SmNiZn2 (Cmcm) by DFT-r2SCAN => volume per atom 17 Å³/atom
Pb15Zr16VO48 (P1) by DFT-r2SCAN => volume per atom 15 Å³/atom
Y2Rh (I4/mcm, #140) by DFT-r2SCAN => volume per atom 25 Å³/atom
langasite-type Ca3Al3NbSi2O14 by DFT-r2SCAN => volume per atom 12 Å³/atom
KCaNb2O6 (Cmmm, #65) by r2SCAN+rVV10 => volume per atom 13 Å³/atom
Zn4TeSe3 (R3m) by DFT-r2SCAN => volume per atom 24 Å³/atom
Ti5Si2C3 (R-3m) by DFT-r2SCAN => volume per atom 12 Å³/atom
CuGeAsTe (Pmn21, #31) by DFT-r2SCAN => volume per atom 24 Å³/atom
aragonite CaCO3 (Pnma) by DFT-r2SCAN => volume per atom 11 Å³/atom; vs experiment: volume 11.35 Å³/atom (diffraction)
Mg3ZnTe4 (Pmn21, #31) by DFT-r2SCAN => volume per atom 32 Å³/atom
Ir3Ge4 (C2/m, #12) by DFT-r2SCAN => volume per atom 18 Å³/atom
Sc4Bi3Se (Cmmm) by r2SCAN+rVV10 => volume per atom 25 Å³/atom
Cd2ZnTe2Se (Cmc21) by r2SCAN+rVV10 => volume per atom 30 Å³/atom
InGa2AlO6 (Pna21, #33) by DFT-HSE06 => volume per atom 11 Å³/atom
MoNCl3 (P-1) by r2SCAN+D4 => volume per atom 25 Å³/atom; vs experiment: volume 24.49 Å³/atom (diffraction)
Sn3GeO8 (Immm, #71) by DFT-HSE06 => volume per atom 11 Å³/atom